First-principles data

Within a learned potential, Reuss's bound at 300 K, on a structure that the potential relaxed and DFT didn't, HfNi₂Sb (space group #194) is found to have a Reuss bulk modulus at 300 K from a machine-learning interatomic potential of 154.4 GPa. In the lab, GeP2Zn (I-42d) shows a bulk modulus of 79 GPa (energy-dispersive x-ray diffraction in a diamond anvil cell). Within a learned potential, Reuss's bound at 300 K, on a structure that the potential relaxed and DFT didn't, chalcopyrite GeP₂Zn is found to have a Reuss bulk modulus at 300 K from a machine-learning interatomic potential of 84.2 GPa. Ti8C3N4 (space group C2/m) was studied in a learned potential, Reuss's bound at 300 K, on a structure that the potential relaxed and DFT didn't, where its Reuss bulk modulus at 300 K from a machine-learning interatomic potential equals 247.9 GPa. BCo (space group #62) was studied in a learned potential, Reuss's bound at 300 K, on a structure that the potential relaxed and DFT didn't, where its Reuss bulk modulus at 300 K from a machine-learning interatomic potential equals 283.8 GPa. Within a learned potential, Reuss's bound at 300 K, on a structure that the potential relaxed and DFT didn't, HfO₆Si₂ (space group #15) is found to have a Reuss bulk modulus at 300 K from a machine-learning interatomic potential of 106.9 GPa. CoAl2O4 (space group Fd-3m) was studied in a learned potential, Reuss's bound at 300 K, on a structure that the potential relaxed and DFT didn't, where its Reuss bulk modulus at 300 K from a machine-learning interatomic potential equals 210.4 GPa. Within a learned potential, Reuss's bound at 300 K, on a structure that the potential relaxed and DFT didn't, AlSbTeZn (space group #160) is found to have a Reuss bulk modulus at 300 K from a machine-learning interatomic potential of 54.2 GPa. Measurements on Mg2GeO4 (Fd-3m) find a bulk modulus of 179 GPa (spinel, single crystal, 298 K, adiabatic). Mg2GeO4 (space group Fd-3m) was studied in a learned potential, Reuss's bound at 300 K, on a structure that the potential relaxed and DFT didn't, where its Reuss bulk modulus at 300 K from a machine-learning interatomic potential equals 175.6 GPa. Within a learned potential, Reuss's bound at 300 K, on a structure that the potential relaxed and DFT didn't, Ir4ZnAl3 (space group Pmmm) is found to have a Reuss bulk modulus at 300 K from a machine-learning interatomic potential of 234.8 GPa.